Computed values

Calculations on tetragonal calcium tungsten oxide with hybrid DFT (HSE06) yield a net magnetic moment μ of 0.0 Bohr magnetons per atom. With vdW-DF-cx, we obtain for magnesium dihydroxide (Mg(OH)₂) (space group Pmn2₁, orthorhombic) a ΔEf of -1.7 eV atom⁻¹. In the lab, Mg(OH)2 (P-3m1) shows a formation enthalpy of -924.3 kJ/mol (at 298 K). Calculations on Rb₆(O₂)Br₄ (space group C2/c, monoclinic) with r2SCAN+rVV10 yield a cell volume per atom of 34 Å^3/atom. Calculations on EuIn (space group Pm-3m, cubic) with DFT-PBE yield a ΔEf of -0.5 eV atom⁻¹. With DFT-PBE, we obtain for LaIr₂AlSi (space group P4/nmm, tetragonal) a ΔEf of -1.0 eV atom⁻¹. Calculations on lithium orthotellurate (Li₆TeO₆) (space group R-3, rhombohedral) with DFT (r2SCAN) yield a cell volume per atom of 10 Å^3/atom. Experiment gives Li6TeO6 (R-3) a volume of 9.69 Å³/atom (diffraction). Calculations on Sr3Fe2Si3O12 (space group Ia-3d) with DFT (r2SCAN) yield a calculated density of 4.56 g/cm³, an energy above the lowest-energy combination of other phases of 59 meV/atom and an atomization energy per atom of 5.96 eV atom⁻¹. Calculations on LiMnPO4 (space group Pnma) with hybrid DFT (HSE06) yield a cell volume per atom of 11 Å^3/atom. In the lab, it shows a volume of 10.81 Å³/atom (diffraction). Calculations on Ba3CrO5 (space group I4/mcm) with DFT (r2SCAN) yield a ΔEf of -2.8 eV atom⁻¹. Calculations on Li2WO4 (space group Fd-3m) with DFT (r2SCAN) yield a calculated density of 5.78 g/cm³, an energy above the lowest-energy combination of other phases of 19 meV/atom and an atomization energy per atom of 5.62 eV atom⁻¹. Calculations on antiperovskite Co3SnC (space group Pm-3m) with DFT-PBEsol yield a cell volume per atom of 11 Å^3/atom. With DFT (r2SCAN), we obtain for Na2CaPbO4 (space group P2/c) a computed smallest valence-to-conduction band separation at the same k-point of 1.95 eV. Calculations on K₇Si₃C₃₂F₂₁ (space group P1, triclinic) with r2SCAN+rVV10 yield a computed bandgap energy of 0.2 eV. With the learned potential PET-MAD, at its own relaxed structure and not DFT's, we obtain for Y₂ZnThO₆ (space group Cmc2₁, orthorhombic) a V (MLIP-relaxed) of 13.81 Å^3/atom, a formation energy of the structure optimised solely with a machine-learnt potential of -3.479 eV atom⁻¹ and an energy above the convex hull after relaxation with a machine-learned potential alone of 49 meV/atom. Calculations on YCuS₂ (space group P2₁2₁2₁, orthorhombic) with hybrid DFT (HSE06) yield a cell volume per atom of 20 Å^3/atom. In experiments on YCuS2 (Pnma), the volume is 21.06 Å³/atom (diffraction). With DFT (r2SCAN), we obtain for V₃CrAl₂C₂ (space group P3m1, trigonal) a net magnetic moment μ of 0.0 Bohr magnetons per atom. Calculations on CdI2-type ferrous bromide with DFT-PBE yield a largest atom-resolved magnetic moment of 3.48 μB, a magnetic polarization J of 0.00 T, an absolute value of the spin polarization at EF of 0.0 % and an energy of the lowest non-ferromagnetic order relative to the ferromagnetic state of -1 meV per magnetic atom. When FeBr2 (P-3m1) is measured, the ordered moment is 4.2 μB (for Fe, 4.2 K) and the saturation moment per atom is 1.416 μB (in a saturating field, 4.2 K, magnetization above the metamagnetic transition at 3.15 T). With hybrid DFT (HSE06), we obtain for BaCuTeF (space group P4/nmm, tetragonal) a ΔEf of -2.1 eV atom⁻¹. With r2SCAN+U, we obtain for MnPoO₃ (space group Pnma, orthorhombic) a computed smallest valence-to-conduction band separation at the same k-point of 2.68 eV. Calculations on CoPtS₂Br₂ (space group P-3m1, trigonal) with r2SCAN+rVV10 yield a calculated density of 6.16 g/cm³, an energy above the lowest-energy combination of other phases of 18 meV/atom and an atomization energy per atom of 3.89 eV atom⁻¹. Calculations on Li₅YS₄ (space group R3m, rhombohedral) with DFT (r2SCAN) yield a ΔEf of -1.7 eV atom⁻¹. With r2SCAN+rVV10, we obtain for SbSe (space group P-3m1, trigonal) a net magnetic moment μ of 0.0 Bohr magnetons per atom. Calculations on TaMn₆Ir₆ (space group Cmmm, orthorhombic) with DFT (r2SCAN) yield a cell volume per atom of 14 Å^3/atom. With r2SCAN+U, we obtain for Rb3Co2O5 (space group Pm) (remark: the magnetic order is undecided) a largest atom-resolved magnetic moment of 2.89 μB, a magnetic polarization J of 0.06 T and an energy of the lowest non-ferromagnetic order relative to the ferromagnetic state of -270 meV per magnetic atom. With r2SCAN+U, we obtain for manganese(II) sulfate (MnSO₄) (space group I-4, tetragonal) a net magnetic moment μ of 0.0 Bohr magnetons per atom. Calculations on Fe2O3 (space group C2/m) with HSE06+D3 yield a computed bandgap energy of 3.1 eV. In the lab, Fe2O3 (α) shows a band gap of 2.2 eV (300 K, indirect). Calculations on NpPt₁₅Al₄ (space group P4/mmm, tetragonal) with DFT-PBEsol yield a ΔEf of -0.6 eV atom⁻¹. Calculations on LiFe₂F₆ (space group C2, monoclinic) with r2SCAN+U yield a net magnetic moment μ of 0.1 Bohr magnetons per atom. Calculations on PbGeF6 (space group R-3m) with r2SCANh yield a cell volume per atom of 13 Å^3/atom. With DFT-PBE, we obtain for lithium nickel vanadate (LiNiVO₄) (space group Imma, orthorhombic) a net magnetic moment μ of 0.0 Bohr magnetons per atom. With hybrid DFT (HSE06), we obtain for K₄Hf₅O₁₂ (space group P-3m1, trigonal) a ΔEf of -3.1 eV atom⁻¹. With DFT (r2SCAN), we obtain for Ce₃Si (space group Pm-3m, cubic) a K0 of 49 GPa.